1. tetragonal DyRh2B2 (I4/mmm): r²SCAN volume per atom 13.6 Å³ per atom
2. Pb3BiRu4O13 (Cm): r²SCAN volume per atom 13.0 Å³ per atom
3. orthorhombic MgRh2IrSnGe (Pnma): r²SCAN volume per atom 16.4 Å³ per atom
4. La4FeIr5 (C2/m): r²SCAN volume per atom 21.8 Å³ per atom
5. tetragonal Mg4Zn3O7 (I4/mmm): r²SCAN volume per atom 9.5 Å³ per atom
6. Pb4BiMg2Nb3O20 (Cm): r²SCAN volume per atom 12.7 Å³ per atom
7. orthorhombic Ni2RuSi3 (Pmm2): r²SCAN volume per atom 11.7 Å³ per atom
8. CsMnN2 (Fd-3m): r²SCAN volume per atom 16.4 Å³ per atom
9. tetragonal YPd2P2 (I4/mmm): r²SCAN volume per atom 16.4 Å³ per atom
10. orthorhombic ScHf4O9(OH) (Pca2_1): r²SCAN volume per atom 10.9 Å³ per atom
11. Cu2CdSiS4 (Pmn21): r²SCAN+rVV10 volume per atom 18.9 Å³ per atom [experiment: volume 19.24 Å³/atom (diffraction)]
12. cubic Ti6PdZn (Pm-3): r²SCAN+rVV10 volume per atom 15.9 Å³ per atom
13. BeAl2SnAs4 (I-42m): r²SCAN+rVV10 volume per atom 22.4 Å³ per atom
14. Cu3AsS4 (Pmn21): r²SCANh volume per atom 18.1 Å³ per atom [experiment: volume 18.27 Å³/atom (diffraction)]
15. CaNdScO4 (Pnma): r²SCAN volume per atom 13.4 Å³ per atom
16. trigonal Sc2CI2 (P-3c1): r²SCAN+rVV10 volume per atom 23.6 Å³ per atom
17. cubic CaHg2In (Fm-3m): r²SCAN+rVV10 volume per atom 23.8 Å³ per atom
18. HgMnTe3O12 (P2/c): r²SCAN+U volume per atom 13.9 Å³ per atom
19. tetragonal TaNb2O6 (P-42_1m): r²SCAN volume per atom 11.8 Å³ per atom
20. monoclinic CaMgCd2S4 (Pc): HSE06 volume per atom 26.0 Å³ per atom
21. monoclinic Li3Zn4NbS8 (P2): r²SCAN volume per atom 20.5 Å³ per atom
22. triclinic Zn11PdTe8Se4 (P1): r²SCAN+rVV10 volume per atom 25.9 Å³ per atom
23. tetragonal PdCu6Au6Zn3 (P4/mmm): r²SCAN volume per atom 14.3 Å³ per atom
24. monoclinic Ti4TaW5N10 (Cm): r²SCAN volume per atom 9.9 Å³ per atom
25. triclinic CsSc17Hf5Se24S12 (P1): r²SCAN+rVV10 volume per atom 23.7 Å³ per atom
26. CsRuRh3GeAs2 (Cmmm): r²SCAN volume per atom 21.0 Å³ per atom
27. NiPdGe (P63/mmc): PBEsol volume per atom 13.0 Å³ per atom
28. monoclinic ZnIn2S4 (P2_1/m): r²SCAN+rVV10 volume per atom 22.9 Å³ per atom [experiment: ZnIn2S4 (R3m): volume 22.90 Å³/atom (diffraction)]
29. triclinic LaNiO2(O2) (P-1): r²SCAN+U volume per atom 12.9 Å³ per atom
30. tetragonal SnTe (I4/m): r²SCAN+rVV10 volume per atom 33.9 Å³ per atom [experiment: SnTe (Fm-3m): volume 31.11 Å³/atom (diffraction)]
31. tetragonal Ca8As2S5 (I4/mmm): r²SCAN volume per atom 26.1 Å³ per atom
32. tetragonal KNaIn2Te4 (P4/mcc): r²SCAN+rVV10 volume per atom 32.3 Å³ per atom